Calculated properties

[DFT-PBEsol] Hf2Zr2C3N [R-3m]: E_f = -1.3 eV per atom
[DFT-PBE] HfZr2NbO8 [I-4, tetragonal], uniaxially strained by -2% along [001]: mean lateral strain ε_lat = 0.216 %
[DFT-r2SCAN] RhO2 (rhodium dioxide) [Fm-3m, cubic] (remark: doubtful: it includes the strain energy of another functional's geometry): total energy with respect to the rutile-type structure = 336.7 meV/atom
[PET-OMat-S (machine-learned potential)] Fe2CoPd [R-3m, rhombohedral]: polycrystalline shear modulus in the Voigt-Reuss-Hill approximation = 39.55 GPa, Hill-averaged Young's modulus = 110.0 GPa, C11 = 228.4 GPa, C12 = 121.4 GPa, C13 = 125.7 GPa, C33 = 316.0 GPa
[DFT-r2SCAN] MnGeO3 (manganese metagermanate) [R3c, rhombohedral], P = 7.5 GPa (remark: not the ground state): mean atomic volume = 10 Å3/atom; vs measured: MnGeO3 (Pbca) at ambient pressure: volume = 12.07 Å³/atom (diffraction)
[HSE06@PBE] 4H-SiC [P63mc], +2.4% shear strain between [11-20] and [1-100]: calculated bandgap = 3.0 eV; vs measured: unstrained SiC (4H, P63mc): band gap = 3.3 eV
[SevenNet-l3i5 (machine-learned potential)] SnGe3Si2N8 [Pm]: mean atomic volume = 13 Å3/atom
[DFT-PBEsol] Hf2Nb2MoC5 [R-3m, rhombohedral]: density of electronic states g(E) within roughly 0.2 eV on either side of the Fermi level = 0.324 states/eV per atom
[PBE0@PBE] 3R-gallium selenide, (0001) biaxial strain, ε = -2% (remark: doubtful: the step to a band edge, which was taken from another method's bands, may not hold here): calculated bandgap = 2.5 eV; vs measured: unstrained GaSe (R3m): band gap = 2.0 eV
[SevenNet-l3i5 (machine-learned potential)] HfSiO4 (hafnium silicate) [I-4m2, tetragonal]: mean atomic volume = 12 Å3/atom; vs measured: HfSiO4 (I41/amd): volume = 10.73 Å³/atom (diffraction)
[DFT-PBE] PtPdNi2Ge4 [Pm]: unit-cell parameter a = 5.610 angstrom, lattice parameter b = 3.607 angstrom, c = 6.066 angstrom, mass density = 9.597 g/cm^3, average distance from each atom to its closest neighbor = 2.445 angstrom, β angle of the conventional unit cell = 90.06 degrees
[Tersoff (force field)] ordered Si0.5Ge0.5 [R3m, rhombohedral], (11-20) biaxial strain, ε = +1%: strain-induced change in total energy = 2.458 meV/atom, average in-plane stress (σ_xx + σ_yy)/2 (tensile > 0) = 1.823 GPa
[PBE+U] Cu5MnO4 [Aea2, orthorhombic]: unit-cell parameter a = 4.745 angstrom, lattice parameter b = 10.59 angstrom, c = 10.30 angstrom
[DFT-PBEsol] ordered InTe0.5S0.5 [R-3m, rhombohedral]: total DOS at the Fermi energy = 0.496 states/eV per atom, average band velocity magnitude at E_F = 8.101 10⁵ m/s
[DFT-r2SCAN] ordered HfS1.5Se0.5 [Imm2, orthorhombic]: hole effective mass (harmonic mean over directions) = 0.418 m₀
[optB86b-vdW] fcc titanium: density of electronic states g(E) within roughly 0.2 eV on either side of the Fermi level = 1.679 states/eV per atom, average band velocity magnitude at E_F = 3.514 10⁵ m/s, polycrystalline shear modulus in the Voigt-Reuss-Hill approximation = 36.70 GPa, Hill-averaged Young's modulus = 99.40 GPa, C11 = 138.3 GPa, C12 = 101.5 GPa; vs measured: Ti (hcp, P63/mmc): Young's modulus = 116 GPa; Ti (α, P63/mmc): shear modulus = 42 GPa (300 K)
[PBE+D3(BJ)] NbWS3Te [Pm, monoclinic], (001) biaxial strain, ε = +0.5%: unit-cell parameter a = 5.768 angstrom, lattice parameter b = 3.322 angstrom, c = 12.29 angstrom, mass density = 7.057 g/cm^3, average distance from each atom to its closest neighbor = 2.474 angstrom, shortest Nb nearest-neighbour distance = 2.420 angstrom
[DFT-PBEsol] YLuAl2O6 [I-42m, tetragonal], at the lattice parameters of LaLuAl2O6: calculated bandgap = 3.7 eV
[DFT-PBEsol] ordered Ga0.25Sc0.75N [P-6m2, hexagonal]: calculated bandgap = 1.3 eV
[DFT (LDA)] ordered Hf0.75Zr0.25N [C2/m, monoclinic]: density of electronic states g(E) within roughly 0.2 eV on either side of the Fermi level = 0.292 states/eV per atom
[PET-OMAD-S (machine-learned potential)] MoH [P42/mmc] (remark: without LO-TO splitting): highest optical phonon frequency at Γ = 1597 cm-1
[DFT-HSE06] ScGa2AlO6 [R3, rhombohedral]: calculated minimum direct band gap = 5.580 eV
[revPBE] HfTiN2F2 [P-4m2, tetragonal]: calculated bandgap = 2.2 eV
[DFT-r2SCAN] LiBiO3 (lithium bismuthate) [R-3c, rhombohedral]: mass density = 7.351 g/cm^3, average distance from each atom to its closest neighbor = 1.947 angstrom, unit-cell parameter a = 5.382 angstrom, c = 14.26 angstrom, ⟨d⟩ from the Bi site to its 6 NNs = 2.107 angstrom
[PET-OMat-S (machine-learned potential)] IrPdSi2 [Pmm2, orthorhombic] (remark: doubtful: it relaxed to a cell whose proportions differ from the given one's by over 8%): E_f = -0.5 eV per atom
[optB88-vdW] hexagonal La2O2S [P-3m1], +2.4% biaxial strain in the (11-20) plane: mean atomic volume = 21 Å3/atom; vs measured: unstrained La2O2S (P-3m1): volume = 19.70 Å³/atom (diffraction)
[DFT-PBEsol] Y5AlN6 [P31m, trigonal]: average electron effective mass = 0.71 m₀
[PW91] Sc5In2N7 [C2/m, monoclinic]: average electron effective mass = 0.40 m₀
[DFT-r2SCAN] NaLi3V4O12 [C2, monoclinic]: net magnetic moment μ = 0.0 Bohr magnetons per atom
[PET-OMat-S (machine-learned potential)] MgCr2O4 [I41/amd] (remark: doubtful): mean atomic volume = 11 Å3/atom; vs measured: volume = 10.31 Å³/atom (diffraction)
[DFT-PBEsol] Pb2ZrTiO6 (PZT 50/50) [R3m, rhombohedral]: mass density = 8.097 g/cm^3, average distance from each atom to its closest neighbor = 2.057 angstrom, unit-cell parameter a = 5.707 angstrom, c = 14.17 angstrom, shortest interatomic distance involving Pb = 2.460 angstrom
[WC] B2 RhIn: density of electronic states g(E) within roughly 0.2 eV on either side of the Fermi level = 0.558 states/eV per atom, average band velocity magnitude at E_F = 3.832 10⁵ m/s